Calculated properties

MACE-MPA-0 (machine-learned potential) run on ZrHf4N5 in R-3m finished: ΔE_f = -1.8 eV per atom
PBE run on antimony sulfide, sheet, uniaxial Δa/a_0 = +1.6% at fixed transverse dimensions, with a the shortest lattice vector finished: calculated minimum vertical band gap = 1.035 eV
vdW-DF-cx run on Sr2HfNbO6 in P4/mmm finished: density of states within about 0.2 eV of the Fermi energy = 0.225 states/eV per atom
revPBE+D3(BJ) run on In2GaSb2Bi in Cm finished: ΔE_f = 0.0 eV per atom
PBEsol run on Al4O4TeSe in Cmmm finished: calculated bandgap energy = 0.0 eV
HSE06 run on CuPt-ordered AlGaAs2 in R3m finished: calculated minimum vertical band gap = 1.744 eV
r2SCAN run on Zr2TiPtSi4 in Pm, +2% biaxial (001) strain at constant perpendicular cell length finished: nearest-neighbor distance averaged over all atoms = 2.547 Å, distance from platinum to the closest atom in its first coordination shell = 2.430 Å, d_max from Pt to its first coordination shell = 2.679 Å
r2SCAN run on perovskite potassium iron(II) fluoride (remark: not the ground state) finished: largest local spin magnetic moment μ_spin = 3.424 μ_B; vs lab value: ordered moment = 4.42 μB (for Fe)
SevenNet-l3i5 (machine-learned potential) run on YC6 in Pm-3m finished: C11 = 13.68 GPa, C12 = 290.7 GPa, C44 = -123.3 GPa
PBE+D3(BJ) run on VHfS2Se2 in P-3m1 finished: magnetization M = 0.2 μB/atom
PBEsol run on In2S3 in R-3c finished: volume = 22 Å^3/atom; vs lab value: volume = 21.83 Å³/atom (diffraction)
r2SCAN run on CaF2-type nickel disilicide finished: ΔE_f = -0.3 eV per atom; vs lab value: formation enthalpy = -85.8 kJ/mol, or -0.296 eV/atom
PBEsol run on Ca3SeTe2 in P-6m2 finished: ΔE_f = -1.7 eV per atom
PET-OMat-S+D3(BJ) (machine-learned potential) run on SiO2 in P6222 finished: volume = 14 Å^3/atom; vs lab value: volume = 13.23 Å³/atom (diffraction)
GFN1-xTB (tight binding) run on Si8CGe7 in Amm2, -1% uniaxial strain along [100] finished: volume = 21 Å^3/atom
PBE run on SrCd2Sb2 in P-3m1 finished: volume = 31 Å^3/atom; vs lab value: volume = 30.04 Å³/atom (diffraction)
PBEsol run on KLaTiO4 in P4/nmm, at 5 GPa finished: total (electronic + ionic) dielectric constant = 21
PET-OMat-S (machine-learned potential) run on chalcopyrite copper indium sulfide in I-42d finished: volume = 22 Å^3/atom; vs lab value: volume = 21.04 Å³/atom (diffraction)
PET-OMAD-S (machine-learned potential) run on YSc2InN4 in I-4m2 finished: lowest optical phonon frequency at Γ (imaginary shown as negative) = 131.0 cm-1
PBEsol run on stannite Cu2CdSnTe4, -1.2% isotropic strain within the (001) plane finished: volume = 29 Å^3/atom
PW91 run on Mg2Zn2S3Se in Amm2, -1% isotropic strain within the (100) plane finished: calculated bandgap energy = 2.2 eV
r2SCAN run on TiSn2S3Se3, sheet (remark: doubtful) finished: ionization potential (IP) = 6.4 eV
MS2 run on MnPd2Li in Fm-3m finished: density of states within about 0.2 eV of the Fermi energy = 0.247 states/eV per atom, mean Fermi speed = 7.976 10⁵ m/s, spin polarisation in the vicinity of the Fermi level = -1.44 %, largest local spin magnetic moment μ_spin = 3.984 μ_B
HSE06@PBE run on BiInSe2Te, sheet finished: calculated minimum vertical band gap = 1.492 eV